Ga7Te10 (R32): calculated and measured properties

### Formation energy
| source | value | notes |
|---|---|---|
| lab | -958 kJ/mol, or -0.584 eV per atom | formation enthalpy, relying on a tabulated enthalpy of Ga₂Te₃, at 298 K, by the electromotive force method |
| DFT-r2SCAN | -0.412 eV/atom | calculated |
| MACE-MPA-0 (machine-learned potential) | -0.367 eV/atom | calculated |
| SevenNet-0 (machine-learned potential) | -0.356 eV/atom | calculated |
| PET-OMat-S (machine-learned potential) | -0.336 eV/atom | calculated |
| DFT-PBEsol | -0.29 eV/atom | calculated |
| DFT-HSE06 | -0.434 eV/atom | calculated |
| r²SCAN+D3(BJ) | -0.392 eV/atom | calculated |
| DFT-PBE | -0.339 eV/atom | calculated |
| PET-MAD-S 1.6 (machine-learned potential) | -0.421 eV/atom | calculated |
| SevenNet-l3i5 (machine-learned potential) | -0.337 eV/atom | calculated |
| PET-OMat-S+D3(BJ) (machine-learned potential) | -0.288 eV/atom | calculated |
| r²SCAN+rVV10 | -0.388 eV/atom | calculated |

### Lattice constant a
| source | value | notes |
|---|---|---|
| lab | 14.323 Å | diffraction |
| DFT-HSE06 | 14.63 Å | calculated |
| DFT-PBE | 14.71 Å | calculated |
| DFT-PBEsol | 14.28 Å | calculated |
| DFT-r2SCAN | 14.58 Å | calculated |

### Lattice constant c
| source | value | notes |
|---|---|---|
| lab | 17.855 Å | diffraction |
| DFT-PBE | 18.16 Å | calculated |
| DFT-PBEsol | 17.77 Å | calculated |
| DFT-HSE06 | 18.04 Å | calculated |
| DFT-r2SCAN | 18.03 Å | calculated |

### Volume
| source | value | notes |
|---|---|---|
| lab | 31.10 Å³/atom | diffraction |
| MACE-MPA-0 (machine-learned potential) | 33.54 Å³/atom | calculated |
| r²SCAN+rVV10 | 31.44 Å³/atom | calculated |
| PET-OMat-S (machine-learned potential) | 33.61 Å³/atom | calculated |
| PET-MAD-S 1.6 (machine-learned potential) | 32.3 Å³/atom | calculated |
| DFT-PBEsol | 30.68 Å³/atom | calculated |
| DFT-PBE | 33.38 Å³/atom | calculated |
| DFT-r2SCAN | 32.55 Å³/atom | calculated |